orthorhombic VMo2NbC4 [Cmmm, no. 65]
functional: DFT (PBEsol)
bulk modulus: 340 GPa

Na3AgO2 [Ibam]
functional: HSE06 hybrid DFT
calculated Eg^dir: 2.476 eV

tetragonal AgZn2GaSe4 [I-42m, no. 121], +2.4% uniaxial deformation along [110]
functional: HSE06 hybrid DFT
calculated Eg^dir: 1.724 eV
total energy per atom referenced to zero strain: 2.802 meV atom⁻¹
uniaxial stress (tension positive): 1.546 GPa

monoclinic CaMg2S3 [C2/m, no. 12]
functional: HSE06 hybrid DFT
calculated band gap: 3.83 eV

tetragonal MgPdZn2 [I4/mmm, no. 139]
functional: DFT (PBEsol)
remark: without LO-TO splitting
highest Γ-point phonon frequency: 283 cm^-1

Ga4AlP4Sb [Imm2]
functional: r2SCAN-L
volume: 21.9 Å³ per atom

tetragonal HfCuGeSi [P4/nmm, no. 129]
functional: r2SCAN meta-GGA
unit cell dimension a: 3.723 Å
cell length c: 9.012 Å
volumetric mass density: 9.112 g/cm^3
average nearest-neighbour interatomic distance: 2.545 Å

cubic NbW2 [Fd-3m, no. 227]
functional: DFT-LDA
volume: 16.8 Å³ per atom

orthorhombic calcium metagermanate perovskite, +1% uniaxial deformation along [001]
functional: HISS
calculated Eg^dir: 4.814 eV

Bi4As2S3 [P-3m1]
functional: DFT-LDA
remark: doubtful
hole effective mass (harmonic mean over directions): 0.202 m0

tetragonal PtPdNi2Si2 [P4mm, no. 99]
functional: HSE06 hybrid DFT
calculated band gap: 0.00 eV

Cd3GeI8 [R-3m], -0.5% biaxial strain in the (0001) plane
functional: r2SCAN+rVV10
remark: without LO-TO splitting
highest Γ-point phonon frequency: 154 cm^-1

hexagonal VNbC2 [P-6m2, no. 187]
functional: DFT (PBEsol)
electrical resistivity at 300 K: 24.6 micro-ohm cm

Mg2Cu3As [R-3m]
functional: DFT (PBEsol)
electronic density of states near the Fermi level (within about 0.2 eV): 0.264 states/eV per atom

trigonal Al6As5Sb [P3m1, no. 156]
functional: PET-MAD-S 1.6 (machine-learned potential)
elastic tensor component C44: 30.49 GPa
Poisson's ratio (Voigt–Reuss–Hill average): 0.263
theoretical Vickers hardness (Hv, empirical model): 5.557 GPa
isotropic aggregate VP: 5.491 km/s
polycrystalline transverse sound velocity: 3.113 km/s
Debye temperature (elastic): 357.3 K

orthorhombic HfNb2C2 [Immm, no. 71]
functional: SOGGA
volume: 13.5 Å³ per atom

orthorhombic Mg3MoP4 [Pmn21, no. 31], +0.5% uniaxial deformation along [100]
functional: PET-OMAD-S (machine-learned potential)
total energy per atom referenced to zero strain: 0.047 meV atom⁻¹
uniaxial stress (tension positive): 0.133 GPa

cubic Rb2SrCdCl6 [Fm-3m, no. 225], in the unit cell of Cs2SrCdCl6
functional: r2SCAN meta-GGA
remark: without LO-TO splitting
highest Γ-point phonon frequency: 284 cm^-1

monoclinic PbCd2SeTe2 [Cm, no. 8], -0.75% uniaxial deformation along [010]
functional: DFT (PBEsol)
total energy per atom referenced to zero strain: 0.193 meV atom⁻¹
uniaxial stress (tension positive): -0.232 GPa

cubic Hf2TiAl [Fm-3m, no. 225]
functional: PET-OMat-S (machine-learned potential)
volume: 19.3 Å³ per atom

InAuSb2 [P-4m2]
functional: DFT (PBEsol)
electronic density of states near the Fermi level (within about 0.2 eV): 0.483 states/eV per atom
elastic tensor component C11: 84.78 GPa
elastic tensor component C12: 39.23 GPa
elastic tensor component C13: 46.05 GPa
elastic tensor component C33: 48.60 GPa
elastic tensor component C44: -1.75 GPa

tetragonal GePb3 [I-42d, no. 122]
functional: HSE06 hybrid DFT
volume: 36.5 Å³ per atom

rhombohedral Ba2Pt2Zn [R-3m, no. 166], in the unit cell of Ba2Rh2Zn
functional: DFT-LDA
electronic density of states near the Fermi level (within about 0.2 eV): 0.407 states/eV per atom

rhombohedral In2Te [R-3m, no. 166]
functional: DFT (PBEsol)
remark: without LO-TO splitting
highest Γ-point phonon frequency: 124 cm^-1

monoclinic Ag3AlGa2O6 [C2/m, no. 12]
functional: OFR2
volume: 10.9 Å³ per atom

monoclinic MgGeN2 (magnesium germanium nitride) [Cm, no. 8]
functional: vdW-DF2
ΔEf: -0.54 eV atom⁻¹

BaMnSn [P4/nmm]
functional: r2SCAN+rVV10
volume: 30.6 Å³ per atom

orthorhombic BaSrCdAs2 [Cmc21, no. 36]
functional: DFT (PBEsol)
remark: doubtful
⟨ε∞⟩: 11.04
directionally averaged lattice thermal conductivity κL at room temperature: 1.886 W/m·K
mean phonon thermal conductivity κph at room temperature, excluding phonon-isotope scattering: 1.891 W/m·K
orientationally averaged refractive index in the long-wavelength limit: 3.323

orthorhombic MgCd3Te4 [Pmm2, no. 25], sheared by +3.6% between the [001] and [010] axes
functional: WC
calculated band gap: 0.98 eV

monoclinic Na2LaBiTeS3 [Pm, no. 6], -0.5% uniaxial deformation along [001]
functional: evGW@r2SCAN
calculated Eg^dir: 3.289 eV

tetragonal Ta2Ag [P4/nmm, no. 129], in the unit cell of Ta2Pd
functional: r2SCAN meta-GGA
lowest zone-center optical phonon frequency (negative if imaginary): 85.56 cm^-1

paramontroseite VO2 [Pnma], -2% biaxial strain in the (001) plane
functional: r2SCAN meta-GGA
unit cell dimension a: 9.095 Å
b-axis lattice constant: 2.778 Å
cell length c: 4.892 Å
volumetric mass density: 4.456 g/cm^3
average nearest-neighbour interatomic distance: 1.839 Å
min. V–1NN distance: 1.829 Å
measured: VO2 (Pnma): a = 9.446 Å (quoted from Muller and Joubert, on the paper's own axes); unstrained VO2 (paramontroseite, orthorhombic, Pnma): density = 4 g/cm³